BeHgTe2 in I-42d; r2SCAN+rVV10; density 6.97 g/cm³; energy above competing phases 13 meV/atom; cohesive energy 2.71 eV/atom
CdTi2C MAX phase; r²SCAN; bulk modulus 124 GPa
Cd3Sm4 in R-3; r²SCAN; bulk modulus 51 GPa
HgZnSi2P4 in I-4; HSE; theoretical least direct gap 2.23 eV; density 4.61 g/cm³; energy above competing phases 5 meV/atom
CoNi5S8 in R-3m; r²SCAN; theoretical band gap 0.00 eV
AlNaCs2F6 in Fm-3m; r²SCAN; volume 15.9 Å³ per atom [experiment: AlNaCs2F6 (R-3m): volume = 16.42 Å³/atom (diffraction)]
CaLuCuS3 in Cmcm; derived from DFT (r2SCAN); band gap of the r2SCAN run from which G0W0 starts 1.61 eV
VSrO3 in P4/mbm; r2SCAN+U; shear modulus 109 GPa; Young's modulus 272 GPa [experiment: VSrO3 (Pm-3m): shear modulus = 90 GPa, Young's modulus = 224 GPa]